Computed values

Crystal  Space group  measured  Theory  Result
B₂Be₃O₆  C2, no. 5  -  r²SCAN  ρ 3.16 g/cm^3; atomization energy per atom 6.44 eV/atom
ThCrH8  Amm2  -  PBE  formation energy per atom -0.18 eV/atom
boron orthophosphate  C222₁, no. 20  -  r²SCAN  formation energy per atom -2.46 eV/atom
CoFe₃Li₂O₈  P-1, no. 2  -  r2SCAN+U  calculated smallest direct band-gap energy Eg,dir 0.75 eV
tetragonal perovskite O₃PbV  -  -  r2SCAN+U  ρ 7.42 g/cm^3; formation energy with respect to competing phases 14 meV atom⁻¹
spinel cadmium thioindate  -  bulk modulus 78 GPa (powder, high-pressure X-ray diffraction)  r2SCAN+rVV10  bulk modulus B 77 GPa
Fe₃(HPO₄)₂(OH)₅·2H₂O  P1, no. 1  -  r2SCAN+U+rVV10  formation energy per atom -1.56 eV/atom
thorium tritelluride  P2₁/m, no. 11  -  vdW-DF-cx  magnetic moment per atom 0.00 μ_B/atom
gallium orthoniobate  I4₁md, no. 109  -  r²SCAN  magnetic moment per atom 0.00 μ_B/atom
BaFeON  I212121  -  r2SCAN+rVV10  calculated smallest direct band-gap energy Eg,dir 1.61 eV
Ag₂AuI₃  Cmc2₁, no. 36  -  HSE06  calculated band gap 2.51 eV
C₂CoEu  Amm2, no. 38  -  r²SCAN  magnetic moment per atom 1.50 μ_B/atom